Simulation summary

- trigonal B1 In3 N4 (space group P3m1): PBE0@PBE calculated Eg (direct) 1.671 eV
- trigonal Cu3 Ga1 In2 O6 (space group P-3m1): PBEsol+U average volume per atom 12.7 Å3/atom
- orthorhombic Lu2 Nb1 Sc1 (space group Pmm2): rVV10 DOS within ~0.2 eV of EF 1.155 states/eV per atom, mean carrier speed at the Fermi energy 2.373 10⁵ m/s
- orthorhombic ordered CdS0.75Te0.25 (space group Amm2), biaxial ε∥ = +2%, (010) plane: Stillinger-Weber (force field) average volume per atom 27.7 Å3/atom
- hexagonal Mg2Ni (space group P6222), at 10 GPa: DFT-PBE DOS within ~0.4 eV of EF 0.457 states/eV per atom
- trigonal Au3 Pd1 Sn1 (space group P3m1): PW91 calculated band-gap energy 0.00 eV
- hexagonal chromium monophosphide (space group P63/mmc), starting from the NiAs-type structure: DFT (r2SCAN) average volume per atom 12.2 Å3/atom [observed: CrP (Pnma): volume = 12.47 Å³/atom (diffraction)]
- cubic Fe6 Li2 Nd3 (space group Im-3m): DFT-PBE (remark: 4f levels left out) calculated lowest unoccupied minus highest occupied band energy on the Brillouin-zone sampling grid (can exceed the band gap, 0 if smaller than 0.1 eV) 0.00 eV
- monoclinic Hf1 S8 Sn2 Zr1 (space group Pm), biaxial ε∥ = -2%, (001) plane: PET-OMAD-S+D3(BJ) (machine-learned potential) average volume per atom 20.4 Å3/atom
- orthorhombic Bi1 O6 Sr2 Ta1 (space group Amm2): DFT-PBEsol lattice parameter along the a axis 8.172 Å, b lattice parameter 6.165 Å, lattice parameter c 6.510 Å, mass density 6.695 g/cm³, average nearest-neighbor distance 2.083 Å, shortest Bi nearest-neighbour distance 2.206 Å
- Mo1 S2 Se2 W1, two-dimensional crystal, +1.6% in-plane biaxial strain: DFT-PBE lowest optical-branch frequency at the BZ center (negative for an imaginary mode) 61.20 cm-1
- gamma-titanium aluminide: MS2 lowest optical-branch frequency at the BZ center (negative for an imaginary mode) 274.1 cm-1